Simulation summary

compound  symmetry  system  experimental value  functional  remark  maximum zone-center phonon frequency (no LO-TO splitting) [cm-1]
AuPt2Zn  I-4m2  -2% biaxial strain in the (001) plane  -  MACE-MPA-0 (machine-learned potential)  without LO-TO splitting  157
CSi3  P-6m2  -  -  DFT-PBEsol  without LO-TO splitting  740
PtAl4  R-3m  on the lattice of NiAl4  -  DFT-r2SCAN  without LO-TO splitting  410
Al2NP  R3m  -  -  DFT (LDA)  without LO-TO splitting  655
MgSc2Se2Te2  P1  -  -  DFT-r2SCAN  without LO-TO splitting  292
YOsH6  R-3m  -  -  MACE-MPA-0 (machine-learned potential)  doubtful: it relaxed to a cell whose proportions differ from the given one's by over 8%; without LO-TO splitting  2012
FeRu3Ga12  Amm2  +1.2% biaxial strain in the (001) plane  -  DFT-HSE06  without LO-TO splitting  333
silica  P6_322  +2.4% uniaxial strain along [0001], other dimensions held  unstrained SiO2 (rutile (stishovite), P42/mnm): highest zone-centre phonon = 967 cm⁻¹ (Raman scattering)  DFT-r2SCAN  without LO-TO splitting  1206
wurtzite magnesium telluride  -  -0.75% biaxial strain in the (0001) plane  -  DFT-HSE06  without LO-TO splitting  268
ZrZnSn2  P4/mmm  -  -  DFT-r2SCAN  without LO-TO splitting  181
3R-molybdenum disulphide  R3m  -  MoS2 (P63/mmc): highest zone-centre phonon = 470 cm⁻¹ (300 K, infrared reflectivity)  GFN1-xTB (tight binding)  doubtful: it relaxed to a cell whose proportions differ from the given one's by over 8%; without LO-TO splitting  403
Ga7P3Bi2Sb2  R3m  -  -  DFT-PBEsol  without LO-TO splitting  345
TiNbMoCu  F-43m  -  -  DFT-r2SCAN  without LO-TO splitting  237
cadmium diarsenide  I4_122  -4.5% biaxial strain in the (110) plane  -  optPBE-vdW  without LO-TO splitting  247
ZnCdAt4  P2221  +5.4% shear strain between [010] and [001]  -  DFT-PBEsol  without LO-TO splitting  171
MgYInCu  F-43m  -  -  DFT-PBEsol  without LO-TO splitting  213